Computed values

We ran r2SCAN+rVV10 on cubic InSn<sub>3</sub> (Fm-3m) (+1.6% uniaxial deformation along [111]) and found that its density of electronic states g(E) within roughly 0.2 eV on either side of the Fermi level is 0.570 states/eV per atom.
When orthorhombic Pt<sub>3</sub>Cd<sub>3</sub>Ga<sub>2</sub> (Pmm2) is calculated with SevenNet-l3i5 (machine-learned potential), the lowest ω<sub>opt</sub>(Γ) (< 0 if imaginary) is 42.89 cm-1.
We ran GGA-PBE on trigonal YLuO<sub>3</sub> (P-3m1) (remark: doubtful: it includes the strain energy of another functional's geometry) and found that its formation energy per atom is -3.45 eV per atom.
When tetragonal ordered Sr<sub>0.5</sub>Ca<sub>0.5</sub>TiO<sub>3</sub> (I-42m) ((001) biaxial strain, ε<sub>∥</sub> = +1.6%, ε<sub>⊥</sub> = 0) is calculated with rigid-ion Morse (force field), the strain energy per atom is 6.599 meV/atom and the average in-plane stress (σ<sub>xx</sub> + σ<sub>yy</sub>)/2 (tensile > 0) is 5.444 GPa.
We ran PBE+D3(BJ) on monoclinic AlB<sub>5</sub>N<sub>3</sub>P<sub>3</sub> (Cm) ((001)-plane biaxial strain: -2.4%) (remark: doubtful: the gap is so narrow that the bands may be crossed or inverted) and found that its calculated E<sub>g</sub>^dir is 0.614 eV.
We ran r2SCAN+rVV10 on hexagonal CdSnSe<sub>2</sub> (P-6m2) (using the CdSnS<sub>2</sub> cell parameters) and found that its calculated energy band gap is 0.00 eV.
When trigonal Ti<sub>2</sub>NbCN<sub>2</sub> (P3m1) is calculated with SCAN, the density of electronic states g(E) within roughly 0.2 eV on either side of the Fermi level is 0.379 states/eV per atom.
When orthorhombic InVO<sub>4</sub> (Cmcm) is calculated with PBE+U, the maximum atom-resolved spin moment is 0.000 μB.
When rhombohedral CePbAl<sub>2</sub>O<sub>6</sub> (R32) is calculated with HSE, the calculated E<sub>g</sub>^dir is 1.265 eV.
We ran GGA-PBEsol on CdZnSeTe (P3m1) (-1% biaxial strain in the (0001) plane) and found that its atomic volume is 27.7 A^3/atom.
When Fe4GeSi3 (R3) (+1% biaxial strain in the (0001) plane) is calculated with MACE-MPA-0 (machine-learned potential), the atomic volume is 11.4 A^3/atom.
When orthorhombic Cd<sub>2</sub>PbZnO<sub>4</sub> (Amm2) (6 GPa) is calculated with PBE+D3(BJ), the atomic volume is 13.3 A^3/atom.
When rhombohedral Sr<sub>2</sub>Hg<sub>4</sub>CdTl (R-3m) is calculated with GGA-PBE, the lowest ω<sub>opt</sub>(Γ) (< 0 if imaginary) is 23.22 cm-1.
We ran GGA-PBE on tetragonal ordered Hf<sub>0.5</sub>Zr<sub>0.5</sub>O<sub>2</sub> (I4<sub>1</sub>/a) and found that its electron effective mass m* is 0.86 m_e.
When GaSe (P63/mmc) is measured, the volume is 24.13 Å³/atom (diffraction). We ran PBE+D3(BJ) on gamma-GaSe and found that its atomic volume is 24.5 A^3/atom.
In the lab, unstrained WO3 (P21/c) shows an electron mass of 0.9 m_e (298 K, approximate value). We ran GGA-PBE on WO3 (P-421m) (+2% biaxial strain in the (001) plane) and found that its electron effective mass m* is 0.47 m_e.